Calculated properties

Within GFN1-xTB (tight binding), Ge2Si (P3m1) (+1.5% uniaxial strain along [11-20], other dimensions held) is found to have an energy relative to the unstrained structure of 2.048 meV atom⁻¹ and a uniaxial stress σ (positive in tension) of 1.836 GPa. ordered Mg0.75Hg0.25S0.5Se0.5 (No. 8) was studied in GGA-PBE, where its ΔH_f equals -1.04 eV/atom. Al4ZnAg2Pd (No. 38) (-0.8% biaxial strain in the (010) plane) was studied in GGA-PBEsol, where its average in-plane stress (σ_xx + σ_yy)/2 (tensile > 0) equals -0.235 GPa. Within r²SCAN, PtMn4Fe3 (No. 139) (remark: doubtful: a missing or small moment may come from starting with too little spin, or none) is found to have a density of states N(E) averaged over approximately E_F ± 0.2 eV of 1.404 states/eV per atom. GaMnMg2O5 (No. 46) was studied in r²SCAN, where its maximum local spin moment equals 3.650 Bohr magnetons. Within GGA-PBE, Mo4InSe8 (F-43m) (remark: doubtful) is found to have a density of states N(E) averaged over approximately E_F ± 0.4 eV of 0.393 states/eV per atom and a spin polarization ratio near the Fermi energy of -17.26 %. Within GGA-PBE, Mn2PCl (No. 156) (no spin) (remark: doubtful: it includes the strain energy of another functional's geometry) is found to have an E − E_FM (FM-initialized reference) of 497.8 meV per Mn atom. Within r²SCAN, YScInN3 (P3m1) is found to have an average high-frequency dielectric constant of 8.275. SnTaS2Se2 (No. 156) (-0.8% biaxial strain in the (0001) plane) was studied in PBE+D3(BJ), where its out-of-plane strain normal to (0001) equals 0.447 %. ordered Hf0.5Zr0.5TaSi2 (No. 25) was studied in PET-OMat-S (machine-learned potential), where its cell volume per atom equals 17.1 Å³/atom. Ag3V (No. 221) (+0.5% uniaxial strain along [111]) was studied in DFT-LDA, where its density of states N(E) averaged over approximately E_F ± 0.2 eV equals 0.774 states/eV per atom, its average band velocity magnitude at E_F equals 3.244 10⁵ m/s, its spin polarization ratio near the Fermi energy equals 32.84 % and its maximum local spin moment equals 2.625 Bohr magnetons. Within GGA-PBEsol, ordered W0.75Mo0.25STe (No. 6) is found to have a density of states N(E) averaged over approximately E_F ± 0.4 eV of 0.320 states/eV per atom. SnZrSr2S6 (No. 164) (at 4.5 GPa) was studied in GGA-PBEsol, where its cell volume per atom equals 21.8 Å³/atom. Au2P3 (No. 12) (+4.5% uniaxial strain along [001]) was studied in r²SCAN, where its maximum first-shell P–neighbour separation r_max equals 2.357 Å and its average transverse strain equals -1.444 %. TiSiO4 (No. 216) was studied in GGA-PBE, where its G_H equals 25.70 GPa, its E_Hill equals 71.59 GPa, its C11 equals 133.8 GPa, its C12 equals 99.83 GPa and its C44 equals 33.97 GPa. Within GGA-PBEsol, CrTiB3 (No. 63) (on the lattice of TiMoB3) is found to have an average distance from each atom to its closest neighbor of 1.978 Å and a mean Cr-site bond distance (CN = 12) of 2.365 Å. Within GLLB-SC, rock-salt NaBr (Fm-3m) is found to have an electron band mass of 0.37 m_0. ordered In0.5Ga0.5P0.5As0.5 (No. 8) (-2.25% biaxial strain in the (001) plane) was studied in PBEsol+D3, where its calculated band gap equals 0.47 eV. ZrGeO4 (No. 31) was studied in GGA-PBEsol, where its cell volume per atom equals 11.1 Å³/atom. Experiment gives ZrGeO4 (I41/a) a volume of 10.41 Å³/atom (diffraction). Cd2Hg2SeTe3 (Pm) was studied in SCAN (remark: doubtful: it includes the strain energy of another functional's geometry), where its ΔH_f equals -0.33 eV/atom. Within optB88-vdW, TiCrCN (No. 160) (-2% biaxial strain in the (0001) plane) (remark: doubtful) is found to have a maximum local spin moment of 1.268 Bohr magnetons. Within PBE+rVV10L, Li2Pd3TeO8 (R-3m) is found to have a calculated band gap of 0.00 eV. Within HSE06@PBE, ordered ZnS0.5Se0.5 (No. 115) is found to have a calculated band gap of 2.68 eV. Sn2GeSi (P-4m2) (-1.5% biaxial strain in the (001) plane, other dimensions held) was studied in PBE+D3, where its energy relative to the unstrained structure equals 4.825 meV atom⁻¹ and its average in-plane stress (σ_xx + σ_yy)/2 (tensile > 0) equals -1.838 GPa. MoSSe (No. 187) was studied in GFN1-xTB (tight binding) (remark: doubtful: it relaxed to a cell whose proportions differ from the given one's by over 8%), where its electron band mass equals 0.80 m_0. Within r²SCAN, CaAs2O6 (P-31m) (remark: doubtful) is found to have a direction-averaged hole mass m_h (harmonic mean) of 3.325 m_0. Within r²SCAN, ordered NaAuTe0.5Se0.5 (No. 99) (at 1 GPa) (remark: without LO-TO splitting) is found to have a maximum zone-center phonon frequency (no LO-TO splitting) of 177 cm-1. InCd2SbO2 (No. 139) (at 5 GPa) was studied in GGA-PBEsol, where its relative volume change equals -5.040 %. CoCuTe4 (P21/c) (+1.5% biaxial strain in the (001) plane) was studied in PW91, where its density of states N(E) averaged over approximately E_F ± 0.4 eV equals 0.461 states/eV per atom, its energy relative to the unstrained structure equals 4.120 meV atom⁻¹ and its average in-plane stress (σ_xx + σ_yy)/2 (tensile > 0) equals 1.869 GPa. InCuCs2I6 (No. 225) (at 1 GPa) was studied in GGA-PBE, where its lattice parameter a equals 11.61 Å, its mass density equals 5.119 g/cm³, its average distance from each atom to its closest neighbor equals 3.089 Å, its shortest bond length from Cu to its first coordination sphere equals 2.812 Å, its maximum first-shell Cu–neighbour separation r_max equals 2.812 Å and its relative volume change equals -4.388 %. GeSc4Te7 (No. 164) was studied in rVV10, where its calculated band gap equals 0.51 eV. OsK2Cl4Br2 (No. 44) (at 1.5 GPa) was studied in GGA-PBEsol, where its density of states N(E) averaged over approximately E_F ± 0.2 eV equals 0.495 states/eV per atom, its spin polarization ratio near the Fermi energy equals -93.38 % and its maximum local spin moment equals 1.390 Bohr magnetons.